DFT results

r²SCAN run on Nb₂W₂C₃ in C2/m finished: atomic volume = 12.0 Å3/atom
HSE06 run on Ge₂N₂O in Cmc2₁, +1.5% uniaxial strain along [100], other dimensions held finished: calculated band gap = 4.39 eV
GFN1-xTB (tight binding) run on Ga₄AlNP₄ in P1, -1.6% biaxial strain in the (001) plane finished: E(ε) − E(0) = 4.293 meV/atom, mean in-plane stress σ∥ (positive = tensile) = -2.169 GPa
PET-OMAD-S+D3(BJ) (machine-learned potential) run on SbIn3S4Te2 in Cm, -1.6% uniaxial strain along [001] finished: atomic volume = 28.7 Å3/atom
PBEsol run on LiK₂As in Cmcm (remark: without LO-TO splitting) finished: top zone-centre optical mode = 485 cm⁻¹
HSE06 run on ZrZnCu₂Se₄ in Fmm2 finished: calculated band gap = 1.81 eV
rev-vdW-DF2 run on O in I4/mmm, at 4 GPa, started as I4/mmm finished: DOS within ~0.2 eV of EF = 0.380 states/eV per atom, mean Fermi speed = 5.657 10⁵ m/s
HSE06 run on PtNb₂Zr in Ama2, at 6 GPa finished: calculated band gap = 0.00 eV
r²SCAN+rVV10 run on VCl₃, two-dimensional crystal finished: highest spin moment of any atom = 1.857 μ_B
PBEsol+DMFT run on Pt₃Nb₂ in Immm finished: largest local d moment surviving at long times in the paramagnet = 0.079 μ_B, largest instantaneous d-shell magnetic moment = 1.722 μ_B, quasiparticle mass renormalization = 1.073
SevenNet-l3i5 (machine-learned potential) run on Ni₂NpGe₂ in P4/mmm finished: atomic volume = 16.3 Å3/atom
optB86b-vdW run on Sn7Ge5 in Cm finished: DOS within ~0.4 eV of EF = 0.416 states/eV per atom
PET-OMat-S (machine-learned potential) run on EuB₆ in Pm3̄m finished: atomic volume = 10.3 Å3/atom [expt.: volume = 10.51 Å³/atom (diffraction)]
rVV10 run on C₁₅H₂₆O₃S in P1, at 1 GPa (remark: doubtful: the cell may not be fully relaxed) finished: harmonic average of the effective mass of holes over crystal directions = 4.069 m_0
vdW-DF-C09 run on SnIn₄Sb₂Se in I4̄2m finished: frequency of the lowest Γ-point optical mode (negative values denote imaginary frequencies) = 29.00 cm⁻¹
LC-ωPBE run on Bi8SeS5Te6 in Pm (remark: doubtful: differences from other cells or methods may come from unequal k-meshes, smearings or other settings) finished: calculated minimum direct band gap = 4.706 eV
mBEEF run on Ni₄CuCo₃ in P4/mmm finished: magnetic moment per atom = 0.99 μB per atom
PBEsol+DMFT run on In₂CuAu₂Co in P3m1 finished: largest local d moment surviving at long times in the paramagnet = 0.631 μ_B, largest instantaneous d-shell magnetic moment = 1.480 μ_B, quasiparticle mass renormalization = 1.727
PBEsol+SOC run on Fe in Fm3̄m, +3.6% shear strain between [001] and [110] finished: magnetic moment per atom = 0.41 μB per atom [expt.: unstrained Fe (Im-3m): saturation moment per atom = 2.221 μB (extrapolated to 0 K)]
HSE06 run on Mn2Fe3AlS8 in R-3m finished: magnetic moment per atom = 0.36 μB per atom
LDA run on AlCuCo in I4mm, -0.75% uniaxial strain along [100] finished: DOS within ~0.2 eV of EF = 0.498 states/eV per atom, mean Fermi speed = 3.819 10⁵ m/s
PBEsol run on Ga₅Ni₂RuTi₂ in P4/mmm finished: atomic volume = 13.6 Å3/atom
TPSSh run on TiBi₂CaO₆ in R3, at 4 GPa finished: calculated minimum direct band gap = 3.942 eV
HSE06 run on LaYO3 in Pm-3m finished: calculated minimum direct band gap = 3.466 eV, median of the energy distribution of optical transitions = 7.915 eV
r²SCAN+rVV10 run on C6HI2N3O6 in C2 (remark: doubtful) finished: harmonic average of the effective mass of holes over crystal directions = 4.677 m_0
PBEsol run on ZnCd₂MgTe₄ in R3m, -1.5% biaxial strain in the (0001) plane finished: me* = 0.09 m_0
r²SCAN run on ordered SnS₀.₂₅Se₀.₇₅ in C2/m, -2.4% uniaxial strain along [001] finished: lattice parameter a = 14.09 Å, unit-cell parameter b = 4.244 Å, c-axis length = 7.129 Å, ρ = 5.864 g cm⁻³, average nearest-neighbour interatomic distance = 2.942 Å, smallest first-neighbour distance of tin = 2.925 Å
r²SCAN run on FeCuBa₂O₃S in P4/nmm finished: DOS within ~0.4 eV of EF = 0.170 states/eV per atom, electron spin polarization in an energy window around EF = -28.60 %, highest spin moment of any atom = 3.982 μ_B
r²SCAN+rVV10 run on Sn₃Te₄ in R3̄m finished: DOS within ~0.2 eV of EF = 0.489 states/eV per atom
r²SCAN run on GaAgSe₂ in P4₂/m, on the lattice of AgAlSe2 finished: C33 = 42.66 GPa, C44 = 1.32 GPa, νH = 0.339
PBEsol run on Ir₃MoSc₄ in I4/mmm finished: atomic volume = 16.4 Å3/atom
BEEF-vdW run on MnFe2Pt2Ni5 in P4/mmm (remark: doubtful: it includes the strain energy of another functional's geometry) finished: E_f = -0.05 eV per atom